Simulation summary

Experiment gives Pt3Cr (Pm-3m) a volume of 14.52 Å³/atom (diffraction). PBEsol gives L12-ordered Pt3Cr a volume of 14.4 Å³ per atom. SevenNet-0 (machine-learned potential) predicts that Ir2HfMg in Fm-3m has a volume of 16.4 Å³ per atom.